hexagonal BiNa3Sb2Sr3 in P-62m
functional: PET-OMat-S (machine-learned potential)
formation energy from the elements: -0.79 eV per atom

wurtzite TeZn in P63mc
functional: PBEsol
hole eff. mass (directional harmonic avg.): 0.225 m0
isotropic shear modulus μ (Hill approximation): 23.71 GPa
Hill Young's modulus EH: 61.52 GPa
second-order elastic constant C11: 84.76 GPa
second-order elastic constant C12: 37.87 GPa
observed: TeZn (F-43m): shear modulus 23.5 GPa, Young's modulus 61 GPa (literature aggregate value); TeZn (zincblende, F-43m): hole mass 0.65 m_e

BaCaAl4Se4Te4 in C222
functional: HSEsol
theoretical smallest direct gap: 3.255 eV

rhombohedral As6Ga4In3Sb in R3m, +1% biaxial strain in the (0001) plane
functional: r²SCAN
unit cell dimension a: 4.234 Å
lattice parameter c: 71.65 Å
crystal density: 5.351 g cm⁻³
average distance from each atom to its closest neighbor: 2.514 Å
shortest Sb nearest-neighbour distance: 2.617 Å
distance from antimony to the furthest atom in its first coordination sphere: 2.828 Å

triclinic C17H10N5O8S4 in P-1
functional: HSE06+D3(BJ)
remark: doubtful: it includes the strain energy of another functional's geometry
formation energy from the elements: -0.11 eV per atom

monoclinic Al3Ca2GaSe8 in Pm
functional: MACE-MPA-0 (machine-learned potential)
wavenumber of the lowest-lying optical phonon at the Brillouin zone centre (negative if imaginary): 30.73 cm^-1

triclinic C14H8Fe2N6O4S4 in P-1, at 6 GPa
functional: TM
theoretical E_gap: 1.07 eV

BaPb2Te3 in P-3m1, +0.5% biaxial strain in the (0001) plane
functional: evGW0@PBEsol
energy at which optical absorption first reaches 10 per micrometre: 2.276 eV
reflectance (589 nm): 40.82 %
refractive index at 589 nm: 4.535
extinction coefficient at 589 nm: 0.127
refractive index at 193 nm: 0.980
extinction coefficient at 193 nm: 1.166

ZrRhPdPt in Pmmm
functional: PBEsol
bulk modulus K: 229 GPa

orthorhombic AgAl2LiSe8Sn2 in Imm2
functional: r2SCAN+rVV10
theoretical smallest direct gap: 0.466 eV

orthorhombic CTe2 in Pbcn
functional: HSE06+D3
theoretical E_gap: 1.60 eV

orthorhombic Mo2NbSi2V3 in Pmm2, +0.5% uniaxial strain along [010]
functional: PBEsol
mean atomic volume: 13.8 Å3/atom

ZrTi2VC4 in C2/m, -3.6% biaxial strain in the (001) plane
functional: GFN1-xTB (tight binding)
strain energy Es: 42.56 meV/atom
direction-averaged in-plane stress σip (positive for tension): -20.73 GPa

Hf3TiCr2Si4 in Amm2
functional: MS1
density of electronic states g(E) within roughly 0.2 eV on either side of the Fermi level: 0.433 states/eV per atom

ZnTiF6 in Fm-3m, at 16 GPa
functional: HSE06
mean atomic volume: 13.0 Å3/atom

Co4AgRu5 in P4/mmm, +2% uniaxial strain along [100]
functional: SevenNet-0 (machine-learned potential)
strain energy Es: 1.923 meV/atom
axial stress under uniaxial loading (tensile positive): 2.388 GPa

trigonal Al2InN2P in P3m1
functional: PET-OMAD-S (machine-learned potential)
wavenumber of the lowest-lying optical phonon at the Brillouin zone centre (negative if imaginary): 98.22 cm^-1

tetragonal F6K2NaZn in I4/m
functional: LDA
remark: doubtful: it includes the strain energy of another functional's geometry
formation energy from the elements: -2.60 eV per atom

TaVAu4Ni2 in C222
functional: HSEsol
net magnetization: 0.46 μ_B/atom

triclinic C4CrHfZr2 in P1, P1 order
functional: r²SCAN
density of electronic states g(E) within roughly 0.4 eV on either side of the Fermi level: 0.299 states/eV per atom
DOS spin polarization near EF: 59.16 %
largest atomic spin magnetic moment: 2.248 μ_B
relative energy vs. C2/m ordering: 31.54 meV/atom

tetragonal CdCu2O4 in I41/a, +3% biaxial strain in the (001) plane, other dimensions held
functional: SCAN0
theoretical E_gap: 2.66 eV

tetragonal OSSb in I4/mmm
functional: PBEsol
density of electronic states g(E) within roughly 0.2 eV on either side of the Fermi level: 0.103 states/eV per atom

tetragonal GeRh2SiSr2 in P4mm
functional: LDA
remark: doubtful: it relaxed to a cell whose proportions differ from the given one's by over 8%
formation energy from the elements: -0.77 eV per atom

triclinic Cd2HgSn2Te5 in P-1
functional: HSE06
density of electronic states g(E) within roughly 0.4 eV on either side of the Fermi level: 0.214 states/eV per atom

cubic Br6CsV in F-43m
functional: r²SCAN
formation energy from the elements: -1.23 eV per atom

Y2Mo2O7 in Fd-3m, -1% biaxial strain in the (001) plane
functional: r²SCAN
mean atomic volume: 12.2 Å3/atom
observed: unstrained Y2Mo2O7 (Fd-3m): volume 12.17 Å³/atom (diffraction)

AgGaSO in P1, P1 order with 60% unlike pairs
functional: r²SCAN
crystal density: 5.481 g cm⁻³
average distance from each atom to its closest neighbor: 2.104 Å
unit cell dimension a: 5.793 Å
unit-cell edge length b: 6.216 Å
lattice parameter c: 7.667 Å

triclinic C14H16Ag2N6O8 in P-1
functional: HSE06+D3(BJ)
theoretical E_gap: 4.28 eV

trigonal Al2GeMgO6 in P-3m1
functional: B3PW91
theoretical smallest direct gap: 1.838 eV
median energy of optical transitions: 13.08 eV

YLiO2 in P63/mmc
functional: PBEsol
mean high-frequency relative permittivity: 3.474
direction-averaged n(0): 1.864
ne − no: -0.236

tetragonal Ge2Mo
functional: SG4
density of electronic states g(E) within roughly 0.2 eV on either side of the Fermi level: 0.230 states/eV per atom
average band velocity magnitude at EF: 4.034 10⁵ m/s

Mn3Pt in Pm-3n
functional: SevenNet-l3i5 (machine-learned potential)
bulk modulus K: 121 GPa
observed: Mn3Pt (Pm-3m): bulk modulus 111 GPa